Calculations on KLaMg2O4 in P4/mmm (-1.5% biaxial strain in the (001) plane) with DFT-PBEsol yield a strain energy of 6.935 meV/atom and a direction-averaged in-plane stress σip (positive for tension) of -5.018 GPa.

Calculations on Ga8Te3Se3S2 in No. 8 (uniaxial strain ∥ [010]: +4.5%, transverse dimensions constant) with SevenNet-0+D3(BJ) (machine-learned potential) yield a strain energy of 9.828 meV/atom and a stress along the uniaxial loading direction (positive for tension) of 2.558 GPa.

With vdW-DF-C09, we obtain for InNbP2I2 in No. 10 (remark: doubtful) a D(E) averaged from about 0.2 eV below to about 0.2 eV above EF of 0.564 states/eV per atom.

Measurements on unstrained CuZr (amorphous) find a density of 7.3 g/cm³. Calculations on CuZr in No. 8 (-2% biaxial strain parallel to (010)) with DFT-PBEsol yield a lattice constant a of 6.271 Å, a lattice parameter b of 8.318 Å, a lattice constant c of 5.277 Å, a ρ_calc of 7.769 g/cc, a mean NN distance of 2.624 Å and a d_min(Zr–first shell) of 2.676 Å.

Calculations on Pb3GeSe4 in P4/mmm with DFT (r2SCAN) yield a cell volume per atom of 27.9 A^3/atom.

With DFT (r2SCAN), we obtain for Cs3RbFe2O5 in No. 15 a net spin moment of 0.00 Bohr magnetons per atom.

Calculations on WSiC2 in No. 115 with DFT-PBE yield a D(E) averaged from about 0.2 eV below to about 0.2 eV above EF of 0.680 states/eV per atom and a mean carrier speed at the Fermi energy of 4.041 10⁵ m/s.

Experiment gives PbZr0.5Ti0.5O3 (alloy) a static permittivity of 1800. With DFT-PBEsol, we obtain for Pb2ZrTiO6 in R3m a static k value of 140.4.

Calculations on Na2InAl in No. 216 with SevenNet-l3i5 (machine-learned potential) yield a K0 of 29 GPa.

With DFT-PBEsol, we obtain for ZrTaTi2Si4 in No. 47 (-2.4% biaxial strain parallel to (100)) a lattice constant a of 3.741 Å, a lattice parameter b of 4.327 Å, a lattice constant c of 7.404 Å, a ρ_calc of 6.654 g/cc, a mean NN distance of 2.617 Å and a d_min(Zr–first shell) of 2.660 Å.

With PET-OMAD-S (machine-learned potential), we obtain for cubic aluminium trifluoride a polycrystalline shear modulus in the Voigt-Reuss-Hill approximation of 74.76 GPa, a Hill-averaged Young's modulus of 187.4 GPa, an elastic stiffness coefficient c11 of 299.9 GPa, an elastic stiffness coefficient c12 of 39.84 GPa, an elastic stiffness coefficient c44 of 50.71 GPa and a Hill-averaged Poisson ratio of 0.253.

With HSE06@PBE, we obtain for SiSbAsO7 in No. 173 (+2.4% biaxial strain parallel to (11-20)) a theoretical Eg of 3.59 eV.

Calculations on InAl3O6 in No. 146 with DFT-PBEsol yield a theoretical Eg of 3.63 eV.

With PET-OMat-S (machine-learned potential), we obtain for W2NbCrN4 in No. 156 a softest optical mode frequency at q = 0 (negative if unstable) of 43.14 cm-1.

With DFT-PBEsol, we obtain for SrTiNi2Bi2 in No. 160 (+1.6% biaxial strain parallel to (0001), zero out-of-plane strain) a mean NN distance of 2.580 Å, a d_min(Ti–first shell) of 2.270 Å and a distance from Ti to its farthest first-shell neighbor of 2.270 Å.

When unstrained SrCl2 (Fm-3m) is measured, the volume is 28.23 Å³/atom (diffraction). With CHGNet 0.3.0 (machine-learned potential), we obtain for fluorite-type SrCl2 in Fm-3m (+1% biaxial strain in the (001) plane) a cell volume per atom of 29.3 A^3/atom.

Calculations on Ru2Co in No. 164 with DFT-PBEsol yield a net spin moment of 0.42 Bohr magnetons per atom.

Calculations on Pt4B3 in C2/c with DFT (r2SCAN) yield a D(E) averaged from about 0.4 eV below to about 0.4 eV above EF of 0.213 states/eV per atom.

Measurements on MgZn3O4 (alloy, P63mc) find a band gap of 3.83 eV (film, optical absorption). With HSE06@PBE, we obtain for MgZn3O4 in No. 25 (+1.5% biaxial strain parallel to (001)) a theoretical Eg of 2.90 eV.

Calculations on PbSi4C7 in No. 174 (at 2 GPa) with GW (G₀W₀@PBE) yield a theoretical min. direct gap of 0.410 eV.

Calculations on AlB2P3 in No. 187 with PBE+D3(BJ) yield a ρ_calc of 2.549 g/cc, a mean NN distance of 2.006 Å, a lattice constant a of 3.225 Å, a lattice constant c of 20.47 Å and a mean distance d_avg of the 3 nearest atoms from the P site of 2.035 Å.

With DFT (r2SCAN), we obtain for Co2InAs in P21 (on the lattice of Co2InSb) (remark: doubtful: the average over energy may be far from the value at the Fermi level itself, and can even change the other way) a D(E) averaged from about 0.2 eV below to about 0.2 eV above EF of 0.486 states/eV per atom.

Calculations on InGa2AlAs4 in No. 8 with DFT (r2SCAN) yield a ρ_calc of 4.988 g/cc, a mean NN distance of 2.475 Å, a lattice constant a of 15.18 Å, a lattice parameter b of 4.076 Å, a lattice constant c of 7.055 Å and an angle between the a and c axes of the conventional cell of 117.6 deg.

Calculations on BiSbSe3 in No. 8 (at 4.5 GPa) with PBE+D3(BJ) yield a cell volume per atom of 24.2 A^3/atom.

With DFT (LDA), we obtain for Pb2InVO6 in Pmm2 (-1% biaxial strain in the (001) plane) a strain energy of 1.558 meV/atom and a direction-averaged in-plane stress σip (positive for tension) of -1.839 GPa.

Calculations on Cd2AsBr in R3m (on the lattice of Cd2AsI) with PBE+D3(BJ) yield a softest optical mode frequency at q = 0 (negative if unstable) of 31.47 cm-1.

Calculations on TiAlCo6 in No. 123 with MACE-MPA-0 (machine-learned potential) yield a formation energy of -0.24 eV/atom.

With PET-OMat-S (machine-learned potential), we obtain for Y2Sc3N5 in No. 12 a softest optical mode frequency at q = 0 (negative if unstable) of 122.2 cm-1.

Measurements on unstrained Cu2HgGeS4 (high-temperature orthorhombic, Pmn21) find a band gap of 1.6 eV. With DFT-PBEsol, we obtain for stannite Cu2HgGeS4 in I-42m (-2% biaxial strain in the (001) plane) (remark: doubtful: the gap is so narrow that the bands may be crossed or inverted) a theoretical min. direct gap of 0.141 eV.

With HSEsol, we obtain for Sr2NbRuO6 in No. 127 a highest spin moment of any atom of 0.862 μB.

Calculations on ZrCrSb2 in No. 164 with DFT-PBEsol (remark: not the ground state) yield a D(E) averaged from about 0.2 eV below to about 0.2 eV above EF of 0.620 states/eV per atom, a mean carrier speed at the Fermi energy of 3.601 10⁵ m/s, a spin polarization near the Fermi level of 24.87 % and a highest spin moment of any atom of 2.821 μB.

Calculations on MgNb3 in No. 221 with PET-OMAD-S (machine-learned potential) yield a cell volume per atom of 18.0 A^3/atom.